DFT results

At the GFN1-xTB (tight binding) level, Ti7NbC4 (R3m) shows an average volume per atom of 12.0 Å³/atom.
According to vdW-DF2, SnGeSi$_6$ (Pm, no. 6) has an average volume per atom of 23.7 Å³/atom.
According to hybrid DFT (HSE06), CaZr$_2$Pt$_2$ intermetallic (I4/mmm, no. 139) has an average volume per atom of 23.0 Å³/atom.
At the r²SCAN+D3(BJ)+SOC level, Hg2ZnSeTe2 (Imm2) (-2.4% uniaxial strain along [100]) shows an average volume per atom of 29.9 Å³/atom.
According to DFT-PBEsol, the barium tin sulfide Ba$_2$SnS$_4$ (Ama2, no. 40) has an average volume per atom of 29.3 Å³/atom. In the lab, Ba2SnS4 (Pna21) shows a volume of 29.54 Å³/atom (diffraction).
According to hybrid DFT (HSE06), the indium tin antimonide In$_4$SnSb (P4/mmm, no. 123) has an average volume per atom of 27.0 Å³/atom.
According to DFT (LDA), the rubidium thallium indium chloride RbTlIn$_2$Cl$_4$ (P2/m, no. 10) has an average volume per atom of 30.5 Å³/atom.
According to rev-vdW-DF2, HfTi$_2$Zn intermetallic (P4/mmm, no. 123) has an average volume per atom of 17.6 Å³/atom.
At the DFT (r2SCAN) level, Ti2In (Cmcm) (-2.25% biaxial strain in the (001) plane) shows an average volume per atom of 17.8 Å³/atom.
According to optB88-vdW, the tantalum ruthenium silicide TaRu$_5$Si$_4$ (P4/mmm, no. 123) has an average volume per atom of 13.4 Å³/atom.
At the MACE-MPA-0 (machine-learned potential) level, HfW2NbSi4 (Pm) shows an average volume per atom of 15.2 Å³/atom.
According to MACE-MPA-0 (machine-learned potential), the nickel tin nitride Ni$_3$SnN (Pm-3m, no. 221) (under biaxial strain of +1.5% in the (111) plane) has an average volume per atom of 12.0 Å³/atom.
At the HSE06+D3 level, gamma′-gallium(II) selenide (under an applied pressure of 1 GPa) shows an average volume per atom of 24.2 Å³/atom. Experiment gives GaSe (P63/mmc) at ambient pressure a volume of 24.13 Å³/atom (diffraction).
At the DFT-PBEsol level, V$_6$Pd$_2$CuAu intermetallic (Amm2, no. 38) (remark: doubtful: it relaxed to a cell whose proportions differ from the given one's by over 8%) shows an average volume per atom of 13.6 Å³/atom.
According to DFT (r2SCAN), ZrWIr$_6$ intermetallic (P4/mmm, no. 123) has an average volume per atom of 15.0 Å³/atom.
At the DFT (r2SCAN) level, the scandium hafnium nitride ScHfN$_2$ (P6$_3$/mmc, no. 194) shows an average volume per atom of 11.6 Å³/atom.